Compound; Space group; System; Functional; Remark; Result; expt.
ordered W0.5Mo0.5O2; P-6m2, no. 187; -1% biaxial strain parallel to (0001); PBE+D3(BJ); -; "elastic strain energy 5.112 meV per atom; half-trace of the in-plane stress tensor (compression negative) -7.042 GPa"; -
Ge1 O6 Pb1 W1; P2, no. 3; pressurized to 0.5 GPa; PBEsol; -; reciprocal of the direction-averaged inverse hole effective mass 2.659 m_0; -
Mo1 Nb1 S4; P-6m2, no. 187; ε_[11-20] = -1%, uniaxial; PBE+D3(BJ); -; "electronic density of states near the Fermi level (within about 0.2 eV) 0.424 states/eV per atom; elastic strain energy 1.192 meV per atom; σ (uniaxial, tension positive) -1.940 GPa"; -
Hf1 Mo2 N3; C2/m, no. 12; -; PBEsol; -; "electronic density of states near the Fermi level (within about 0.4 eV) 0.343 states/eV per atom; GH 209.6 GPa; Hill Young's modulus EH 519.2 GPa; Poisson's ratio (Voigt–Reuss–Hill average) 0.238; speed of sound (longitudinal, polycrystalline) 7.452 km s⁻¹; shear sound speed (polycrystalline) 4.367 km s⁻¹"; -
ordered AlP0.5As0.5; R3m, no. 160; +2.4% biaxial strain parallel to (0001); PET-MAD-S 1.6 (machine-learned potential); -; lowest q = 0 optical phonon frequency ν_opt (minus sign if imaginary) 91.54 cm⁻¹; -
Cl6 Cs2 Ge1 Pb1; P4/mmm, no. 123; -; LDA; -; calculated min. direct gap 1.281 eV; -
Re1 S2 Te2 V1; P-6m2, no. 187; keeping the MoReS2Te2 lattice; r²SCAN+D3(BJ); -; net magnetization 0.19 μ_B/atom; -
O3 Sc1 Y1; C2/m, no. 12; -; PBEsol; doubtful; reciprocal of the direction-averaged inverse hole effective mass 1.276 m_0; -
LuTaO4 (lutetium tantalate); R-3m, no. 166; -; PET-OMat-S+D3(BJ) (machine-learned potential); -; "elastic constant C44 154.0 GPa; Poisson's ratio (Voigt–Reuss–Hill average) 0.290; speed of sound (longitudinal, polycrystalline) 6.100 km s⁻¹; shear sound speed (polycrystalline) 3.318 km s⁻¹; θD from the mean sound velocity 497.5 K"; -
spinel MnNi2O4; -; -; PBEsol; "not the ground state; doubtful: it includes the strain energy of another functional's geometry"; E_form -0.92 eV atom⁻¹; -
Nb1 O8 Ti3; C2/m, no. 12; -; revTPSS; doubtful; "electronic density of states near the Fermi level (within about 0.4 eV) 0.336 states/eV per atom; spin polarization around the Fermi energy 37.04 %"; -
Mo3 S4 Se4 Ta1; P3m1, no. 156; -; r2SCAN; -; electronic density of states near the Fermi level (within about 0.4 eV) 0.184 states/eV per atom; -
ZnGeN2 (zinc germanium nitride); P-6m2, no. 187; -; revTPSS; doubtful; electronic density of states near the Fermi level (within about 0.2 eV) 0.327 states/eV per atom; -
CsCdIBr2; P4/mmm; -; r²SCAN+D3(BJ); -; reciprocal of the direction-averaged inverse hole effective mass 0.717 m_0; -
Pb7 S1 Se3 Te3; Cm, no. 8; -; PBEsol; -; calculated min. direct gap 0.280 eV; -
Fe1 Ni3 Pt3 Ti1; P-4m2, no. 115; -; PBEsol; -; "electronic density of states near the Fermi level (within about 0.2 eV) 0.558 states/eV per atom; spin polarization around the Fermi energy -63.12 %; largest atomic spin magnetic moment 3.176 μ_B"; -
RuSi (ruthenium monosilicide); F-43m, no. 216; -; r2SCAN; doubtful: it includes the strain energy of another functional's geometry; energy relative to the P213 phase 913.8 meV per atom; -
ordered Mg0.5Zn0.5SnO3; R3, no. 146; -; HSE06@PBE; -; calculated bandgap energy 3.76 eV; -
Ag8 Al1 Cu7; P3m1, no. 156; -; EAM (force field); -; lowest q = 0 optical phonon frequency ν_opt (minus sign if imaginary) 15.51 cm⁻¹; -
β-MgPd3; -; -; PBE+SOC; -; "electronic density of states near the Fermi level (within about 0.2 eV) 0.930 states/eV per atom; mean Fermi velocity ⟨vF⟩ 3.064 10⁵ m/s"; -
Nb2Se3; P21/m; -; GFN1-xTB (tight binding); -; cell volume per atom 18.2 Å³/atom; volume 20.02 Å³/atom (diffraction)
K1 P1 Zn1; P6_3/mmc, no. 194; +1% biaxial strain parallel to (0001); PET-OMat-S+D3(BJ) (machine-learned potential); -; cell volume per atom 24.1 Å³/atom; unstrained K1 P1 Zn1 (P63/mmc): volume 24.48 Å³/atom (diffraction)
CaZrRh2In10; Pmmm; -1.2% uniaxial strain along [001]; optB88-vdW; -; cell volume per atom 23.1 Å³/atom; -
C3 Sn5; R3m, no. 160; pressurized to 2 GPa; r2SCAN; -; electronic density of states near the Fermi level (within about 0.2 eV) 0.318 states/eV per atom; -
ordered BaZr0.5Hf0.5O3; Fm-3m, no. 225; keeping the Ba2ZrTiO6 lattice; PBEsol; -; "⟨dNN⟩ 2.205 angstrom; average of the 6 shortest interatomic distances from the Hf site 2.032 angstrom"; -
La2 Ni1 S4; I4/mmm, no. 139; ε_[001] = -3%, uniaxial; HSE06; -; calculated bandgap energy 0.00 eV; -
F4 K1 Mn1 Rb1; I4mm, no. 107; -; PBEsol; -; "lattice parameter a 4.215 angstrom; c-axis lattice parameter 13.44 angstrom; mass per unit volume 3.554 g/cm^3; ⟨dNN⟩ 2.264 angstrom"; -
zinc-blende indium arsenide; -; -1.5% biaxial strain parallel to (001); PBEsol; -; "elastic strain energy 2.949 meV per atom; half-trace of the in-plane stress tensor (compression negative) -1.147 GPa"; -
Sb2 Se1 Te2; -; isolated sheet, uniaxially strained by +0.75% along a shortest lattice vector; r2SCAN; doubtful; ionization energy 5.12 eV; -
SnSiGe2; R3m; +1.2% uniaxial strain along [0001]; PET-MAD-S 1.6 (machine-learned potential); -; cell volume per atom 25.2 Å³/atom; -
Sc2Y3AlN6; P2/m; -; PBE; -; average of the 6 shortest interatomic distances from the Y site 2.385 angstrom; -
ordered Mg0.5Hg0.5Te5; C2/m, no. 12; -; HSE06; -; calculated bandgap energy 0.00 eV; -